According to GGA-PBEsol, La2FeIr4Si3 (space group P-4m2) (remark: not the ground state) has a total magnetic moment per atom of 0.2 Bohr magnetons per atom.
At the MACE-MPA-0 (machine-learned potential) level, HfNi8 (space group I4/mmm) shows a C44 of 106.7 GPa, a ν_VRH of 0.314, a polycrystalline longitudinal sound velocity of 5.307 km s⁻¹, a shear sound speed (polycrystalline) of 2.764 km s⁻¹ and a Debye temperature (elastic) of 404.2 K.
According to GGA-PBEsol, FeS (space group P-6m2) (at 6 GPa) (remark: not the ground state) has an orbital magnetic moment of the most magnetic element of 0.040 μ_B.
According to SCAN+rVV10, AgCrTeF2 (space group P4/mmm) (spins up-up-down) has a calculated energy gap of 0.0 eV.
According to r²SCAN, DyPdAl2 (space group Cmcm) has a total magnetic moment per atom of 1.3 Bohr magnetons per atom.
According to r²SCAN, MnRh2In (space group P4/mmm) (-1% biaxial strain in the (001) plane) has a lattice parameter a of 3.099 Å, a cell length c of 6.292 Å, a ρ of 10.32 g/cc, an average nearest-neighbor distance of 2.676 Å, a minimum distance from In to its nearest neighbors of 2.744 Å and a longest In–neighbour distance in the first coordination sphere of 3.146 Å.
According to SCAN+rVV10, HfTe5 (space group Cmcm) has a cell volume per atom of 33 Å^3/atom. When it is measured, the volume is 32.95 Å³/atom (diffraction).
According to GGA-PBEsol, W3Pb (space group Pm-3n) (on the lattice of W3Ge) has a density of states N(E) averaged over approximately E_F ± 0.2 eV of 0.513 states/eV per atom, a VRH shear modulus G of 144.5 GPa, a Young's modulus (Voigt–Reuss–Hill average) of 387.4 GPa, a C11 of 698.3 GPa, a C12 of 258.5 GPa and a C44 of 108.4 GPa.